tetragonal CaSr (P4/mmm), (110) face, 8.6 Å thick layer by HSE => theoretical E$_{gap}$ 0.00 eV
hexagonal HgS (P6$_{3}$mc), (10-10) face, 10.8 Å thick layer by GGA-PBEsol => theoretical E$_{gap}$ 0.00 eV; vs observed: bulk HgS (cinnabar (alpha), P3121): band gap = 2.1 eV (direct)
wurtzite BeO, (10-10) face, 4.7 Å thick layer by HSE06@PBE => theoretical E$_{gap}$ 7.06 eV; vs observed: bulk BeO (wurtzite, P63mc): band gap = 10.6 eV
monoclinic SSe$_{2}$Te$_{2}$Zn$_{5}$ (Cm) by GGA-PBE => theoretical E$_{gap}$ 0.89 eV
rhombohedral CdHg$_{4}$SeTe$_{4}$ (R3m), (11-20) face, 4.6 Å thick layer by PBE+D3(BJ) => theoretical E$_{gap}$ 1.80 eV
monoclinic AlCdGaS$_{4}$ (C2) by mBJ => theoretical E$_{gap}$ 3.69 eV
hawleyite (CdS) by LDA => theoretical E$_{gap}$ 0.86 eV; vs observed: band gap = 2.5 eV (β, zincblende)
monoclinic AlAs$_{3}$In$_{5}$P$_{3}$ (Cm) by B3LYP => theoretical E$_{gap}$ 1.36 eV
rhombohedral GaPSZn (R3m), (11-20) face, 3.8 Å thick layer by HSE06@PBE => theoretical E$_{gap}$ 3.44 eV
monoclinic TaW (C2/m), (100) face, 16.0 Å thick layer by GGA-PBEsol => theoretical E$_{gap}$ 0.00 eV
NiMoP2 (P63/mmc) by r²SCAN => theoretical E$_{gap}$ 0.00 eV
trigonal GaInSe$_{2}$ (P3m1), 2D form, thickness of 4 layers by PBEsol+D3 => theoretical E$_{gap}$ 0.61 eV